ErFe3(BO3)4 (R32): theory against experiment

### Volume
| source | value | notes |
|---|---|---|
| expt. | 10.03 Å³/atom | 296 K, diffraction |
| GGA-PBE | 10.17 Å³/atom | calculated |
| r2SCAN+U | 9.91 Å³/atom | calculated |
| PBE+U | 10.18 Å³/atom | calculated |

### Lattice constant a
| source | value | notes |
|---|---|---|
| expt. | 9.566 Å | 296 K, diffraction |
| PBE+U | 9.609 Å | calculated |

### Lattice constant c
| source | value | notes |
|---|---|---|
| expt. | 7.591 Å | 296 K, diffraction |
| PBE+U | 7.64 Å | calculated |